Calculated properties

Na4AuCl3 [Pm-3m] / HSE06 / cell volume per atom 24.3 Å³ per atom
greenockite (CdS), under uniaxial strain of -1% in the [0001] direction / AM05 / cell volume per atom 25.0 Å³ per atom [measured: unstrained CdS (P63mc): volume 25.12 Å³/atom (diffraction)]
CuAl2PS2 [I-4m2] / LAK (remark: doubtful: it includes the strain energy of another functional's geometry) / E_f -0.93 eV/atom
LiScNiSn [F-43m] / WC / E_f -0.64 eV/atom